Within PBEsol+DMFT, Ta₅Fe₄Cu (P4/mmm, #123) (at the lattice parameters of Hf₅Fe₄Cu) is found to have a calculated bandgap of 0.00 eV.

Sn₂SSe₃ (Cm, #8) (at the lattice parameters of Ge₂SSe₃) was studied in GW (G0W0 from HSE06), where its calculated bandgap equals 2.73 eV.

Within TASK, YS2 (C2/m) (on the lattice of LuS2) is found to have a calculated bandgap of 2.60 eV.

Within HSE06 hybrid DFT, Pd3Cu2In2 (R-3m) (+0.5% biaxial strain in the (0001) plane) is found to have a calculated bandgap of 0.00 eV.

Within HSE06 hybrid DFT, Y2ZnSnO6 (C2/m) (at 2.5 GPa) is found to have a calculated bandgap of 4.41 eV.

Within WC, a sheet of MoReSe4 (-0.5% uniaxial strain along a shortest lattice vector) is found to have a calculated bandgap of 0.00 eV.

Within HISS, Hf₃VRh₄ (I4/mmm, #139) is found to have a calculated bandgap of 0.00 eV.

Lu₃PbC (Pm3̄m, #221) (at the lattice parameters of Lu₃SnC) was studied in OFR2, where its calculated bandgap equals 0.00 eV.

PbHgTe₂ (C2/m, #12) ((010) plane strained biaxially by -2.4%) was studied in HSE06 hybrid DFT, where its calculated bandgap equals 0.00 eV.

Within SCAN+rVV10, MgCo2 (Fd-3m) is found to have a calculated bandgap of 0.00 eV.

Ca₃Ir₂O₆ (R3̄c, #167) was studied in r2SCAN meta-GGA, where its calculated bandgap equals 1.44 eV.

Hg₃Cd₅S₇Se (P3m1, #156) (at the lattice parameters of Hg₃Zn₅S₇Se) was studied in PBE0@PBE, where its calculated bandgap equals 1.85 eV.

Within GGA-PBEsol, La₂Mn₃ZnSi₄ (P4̄m2, #115) (NM calculation) is found to have a calculated bandgap of 0.00 eV.

Within GW (G0W0 from r2SCAN), TlVF₈ (Amm2, #38) (+2% strain applied along the [001] axis) is found to have a calculated bandgap of 4.05 eV.

WPtNi₂Al₄ (R3m, #160) (+2.25% strain applied along the [112̄0] axis) was studied in r2SCAN meta-GGA, where its calculated bandgap equals 0.00 eV.

Within HSE06 hybrid DFT, Ca4As2HBr (R-3m) (R-3m order with 40% unlike pairs) is found to have a calculated bandgap of 2.13 eV.

Ca₂ZrSnO₆ (Pmm2, #25) was studied in GW (G0W0 from PBEsol), where its calculated bandgap equals 4.82 eV.

Within WC, CaIr2In2 (I4/mmm) is found to have a calculated bandgap of 0.00 eV.

Within CAM-B3LYP, Li₂Ta₂Se₃S (P3m1, #156) is found to have a calculated bandgap of 3.26 eV.

TlI-type SnS was studied in mBJ, where its calculated bandgap equals 0.69 eV. Experiment gives SnS (orthorhombic (GeS-type, Pnma)) a band gap of 1.16 eV (single crystal, 20 K, x-polarised optical absorption).

Within MS0, BiSbO4 (I41/amd) is found to have a calculated bandgap of 2.51 eV.

FePd₃ (P4/mmm, #123) was studied in HISS, where its calculated bandgap equals 0.00 eV. Experiment gives FePd3 (Pm-3m) a band gap of 0 eV (a metal, no gap).

Within MGGAC, Ti₅RuFe₄ (P4/mmm, #123) is found to have a calculated bandgap of 0.00 eV.

Within HLE17, Ag₂CdSnSe₃Te (Amm2, #38) is found to have a calculated bandgap of 0.00 eV.